RbCd3V3O11 (P21/c): calculated and measured properties

Volume: calculated: DFT (r2SCAN) 14.23 Å³/atom | lab: 14.22 Å³/atom (diffraction)